Simulation summary

BST50 (R3m, #160); rigid-ion Morse (force field) (remark: doubtful); average volume per atom 12.5 Å³ per atom
K2Na2OICl (I4mm); MACE-MPA-0 (machine-learned potential); average volume per atom 29.4 Å³ per atom
AuNi3Sn4 (P2/m, #10); PET-OMat-S (machine-learned potential); average volume per atom 18.9 Å³ per atom
ScNbO4 (Pc); PBEsol; average volume per atom 10.8 Å³ per atom
Cd6ZnHgSe8 (P1); PBEsol; average volume per atom 27.5 Å³ per atom
YAl4N5 (Immm, #71); PBE; average volume per atom 9.9 Å³ per atom
Hf5CP4 (I4/m); r2SCAN; average volume per atom 16.8 Å³ per atom
ordered Sn0.5Ge0.5 (P3m1, #156); PBEsol; average volume per atom 28.7 Å³ per atom
Au2Cu2In3Sn (P3m1); PBEsol; average volume per atom 20.0 Å³ per atom
thallium bismuth sulfide (R-3m, #166); PBEsol (remark: doubtful: it relaxed to a cell whose proportions differ from the given one's by over 8%); average volume per atom 26.1 Å³ per atom [experiment: volume 26.59 Å³/atom (295 K, diffraction)]
tetragonal BaNi2As2; PBE; average volume per atom 20.5 Å³ per atom
YSc4N5 (Immm, #71); SevenNet-l3i5+D3(BJ) (machine-learned potential); average volume per atom 11.9 Å³ per atom
YCu (Pm-3m); SevenNet-l3i5 (machine-learned potential); average volume per atom 21.0 Å³ per atom
Mg2Cd3In3 (P1, #1); PBEsol; average volume per atom 22.2 Å³ per atom
HfTiC (R3m, #160); PET-OMAD-S (machine-learned potential); average volume per atom 14.5 Å³ per atom
indium monoselenide (Pnnm, #58); PBEsol; average volume per atom 25.5 Å³ per atom
β-magnesium dichloride; PBE+D3(BJ); average volume per atom 22.2 Å³ per atom [experiment: volume 22.68 Å³/atom (diffraction)]
GaBSb2 (R3m, #160); MACE-MPA-0 (machine-learned potential); average volume per atom 23.7 Å³ per atom
Fe4Co (C2/m); PBEsol; average volume per atom 11.0 Å³ per atom
In4BiP3 (I4mm, #107); PBE; average volume per atom 26.3 Å³ per atom
C2Si3 (Cm, #8); PBE; average volume per atom 11.9 Å³ per atom
InBiF4 (P2_1, #4); SevenNet-0 (machine-learned potential) (remark: doubtful: it relaxed to a cell whose proportions differ from the given one's by over 8%); average volume per atom 22.5 Å³ per atom
ZrSnS4 (P2/m, #10); PBE+D3(BJ); average volume per atom 22.2 Å³ per atom
BeAlCo2 (Fm-3m, #225); TPSS; average volume per atom 10.1 Å³ per atom